Calculated properties

formula; symmetry; system; theory; remark; result; observed
triclinic HfGeSi2N4O2; P1; -; GGA-PBE; doubtful; conduction-band effective mass 0.51 m0; -
hexagonal GeC11; P-6m2; -; rev-vdW-DF2; -; formation enthalpy 0.94 eV per atom; -
orthorhombic BaPbO3 (barium lead oxide); Imma; -1.5% strain applied along the [100] axis; r2SCAN meta-GGA; -; average volume per atom 15.7 A^3/atom; unstrained BaPbO3 (Imma): volume = 15.44 Å³/atom (diffraction)
BaMnAsBi; I4/mmm; -; vdW-DF-C09; -; maximum site-projected spin moment 3.758 μB; -
tetragonal SrPbTi2O6; P4/mmm; -1.2% (001) biaxial strain; PET-OMAD-S (machine-learned potential); -; "strain energy per atom 3.838 meV atom⁻¹; ⟨σ_∥⟩ (tension positive) -4.411 GPa"; -
MnP-type nickel monosilicide; -; -; GGA-PBE; -; longest Ni bond length in the first coordination shell 2.699 angstrom; -
trigonal ordered Mg0.5Cd0.5Se0.75Te0.25; P3m1; -; r2SCAN meta-GGA; -; formation enthalpy -1.01 eV per atom; -
Al5P2As3; Cm; -; PET-OMat-S (machine-learned potential); -; compression modulus 73 GPa; -
monoclinic CrNbAs2Cl2; P2/m; -; HSE06 hybrid DFT; -; computed E_g 0.00 eV; -
Sn2ZnCd3SSe5; P3m1; -; RPBE; -; conduction-band effective mass 0.25 m0; -
hexagonal CoCu; P-6m2; -; EAM (force field); -; "Voigt–Reuss–Hill shear modulus 60.99 GPa; modulus of elasticity (Hill average) 159.9 GPa; single-crystal elastic constant C11 236.3 GPa; single-crystal elastic constant C12 120.5 GPa; single-crystal elastic constant C13 71.93 GPa; single-crystal elastic constant C33 267.8 GPa"; -
Al2O2Se; I4/mmm; -; GGA-PBEsol; -; average volume per atom 12.3 A^3/atom; -
rhombohedral ordered Ta0.5Nb0.5Co2; R-3m; -; MACE-MPA-0 (machine-learned potential); without LO-TO splitting; highest-frequency Γ mode without LO–TO splitting 326 cm⁻¹; -
TaVSe5; I4mm; -; GGA-PBE; -; "DOS near E_F (about ±0.2 eV) 0.566 states/eV per atom; spin polarization near the Fermi level 36.59 %; maximum site-projected spin moment 0.929 μB"; -
tetragonal BaPbRu2O6; I-42m; -; SevenNet-l3i5 (machine-learned potential); without LO-TO splitting; highest-frequency Γ mode without LO–TO splitting 531 cm⁻¹; -
LiNbO3; P4/mbm; -; r2SCAN meta-GGA; -; computed E_g (direct) 2.551 eV; LiNbO3 (R3c): smallest direct gap = 3.9 eV (single crystal, 298 K, direct transition)
cubic LuN (lutetium(III) nitride); Fm-3m; +1.6% (001) biaxial strain, out-of-plane dimension fixed; PET-OMat-S (machine-learned potential); -; "strain energy per atom 8.414 meV atom⁻¹; ⟨σ_∥⟩ (tension positive) 6.108 GPa"; -
tetragonal NaMnVF6; P4_2nm; -; MACE-MPA-0 (machine-learned potential); -; average volume per atom 13.7 A^3/atom; -
monoclinic Pb5ZnS4Se2; C2/m; -; GGA-PBE; -; orientationally averaged effective hole mass (harmonic average) 0.291 m0; -
orthorhombic InGa5PSb5; Pmm2; -; PET-OMat-S (machine-learned potential); -; average volume per atom 29.4 A^3/atom; -
monoclinic ordered Hf0.25Ti0.75O2; P2/m; -1.5% (100) biaxial strain; PBE+U; -; orientationally averaged effective hole mass (harmonic average) 2.475 m0; -
trigonal LiGaSSe; P3m1; constrained to the InGaSSe lattice; HSE06 hybrid DFT; -; computed E_g 0.00 eV; -
hexagonal MoReTe4; P-6m2; -; LAK; doubtful: it includes the strain energy of another functional's geometry; formation enthalpy 0.00 eV per atom; -
monoclinic ordered MgGe0.5Si0.5O3; Cc; -; SevenNet-0 (machine-learned potential); -; formation enthalpy -2.50 eV per atom; -